Computed values

When W₃Nb (No. 65) is calculated with MACE-MPA-0 (machine-learned potential), the formation energy is -0.06 eV per atom.
When YCuOTe (P3m1) is calculated with LAK (remark: doubtful: it includes the strain energy of another functional's geometry), the formation energy is -1.69 eV per atom.
We ran DFT (PBE) on HfSiC2 (Pm) and found that its formation energy is -0.18 eV per atom.
When ordered GaSe₀.₅S₀.₅ (No. 187) is calculated with PBE+D3(BJ), the formation energy is -0.63 eV per atom.
We ran LAK on β′-CdAg and found that its formation energy is -0.04 eV per atom. In the lab, it shows a formation enthalpy of -18 kJ/mol, or -0.093 eV/atom.
When Zn₂PI (No. 187) is calculated with r2SCAN+SOC (remark: doubtful: it includes the strain energy of another functional's geometry), the formation energy is -0.16 eV per atom.
When TiWO₅ (No. 107) is calculated with DFT (PBE), the formation energy is -2.42 eV per atom.
We ran DFT-LDA on ordered HgS₀.₈Se₀.₂ (No. 160) (remark: doubtful: it includes the strain energy of another functional's geometry) and found that its formation energy is -0.33 eV per atom.
When Cs4SnWCl12 (P4/mmm) is calculated with DFT (PBE), the formation energy is -1.52 eV per atom.
When YPt₅ (No. 191) is calculated with DFT (PBEsol), the formation energy is -0.66 eV per atom.
When beta-Ga2O3 (C2/m) is calculated with r2SCAN meta-GGA (remark: doubtful: it includes the strain energy of another functional's geometry), the formation energy is -2.09 eV per atom. As measured, it has a formation enthalpy of -1090 kJ/mol (monoclinic beta).
When KTiPBr (No. 160) is calculated with MACE-MPA-0 (machine-learned potential), the formation energy is -0.96 eV per atom.
We ran DFT (PBE) on Ta₃Mn₃Al₂ (No. 160) (remark: doubtful) and found that its formation energy is -0.13 eV per atom.
When Cu₂NbN₂Br (No. 187) is calculated with DFT-LDA, the formation energy is -0.39 eV per atom.
We ran DFT (PBE) on Ga₄O₄TeSe (No. 65) (remark: doubtful: it includes the strain energy of another functional's geometry) and found that its formation energy is -0.82 eV per atom.
We ran SevenNet-l3i5 (machine-learned potential) on CuIn₅Se₈ (No. 216) and found that its formation energy is -0.47 eV per atom.
When WReS4 (P-3m1) is calculated with DFT-LDA (remark: doubtful: it includes the strain energy of another functional's geometry), the formation energy is -0.75 eV per atom.
When PbZnSSe (No. 160) is calculated with PET-OMAD-S (machine-learned potential), the formation energy is -0.48 eV per atom.
We ran DFT (PBEsol) on ordered PbS₀.₅Se₀.₅ (No. 166) (started as Cm) (remark: doubtful: it includes the strain energy of another functional's geometry) and found that its formation energy is -0.54 eV per atom.
When TaTi₃Si₄ (No. 47) is calculated with DFT-LDA, the formation energy is -0.54 eV per atom.
When AlB₃N₄ (No. 44) is calculated with DFT-LDA (remark: doubtful: it includes the strain energy of another functional's geometry), the formation energy is -1.14 eV per atom.
We ran DFT (PBE) on BaCaLaAsO₆ (No. 216) and found that its formation energy is -2.44 eV per atom.
We ran PBE+D3(BJ) on Ga₂B₂N₃P (No. 156) and found that its formation energy is -0.13 eV per atom.
When Ga₂Ir (No. 123) is calculated with DFT (PBEsol), the formation energy is -0.28 eV per atom.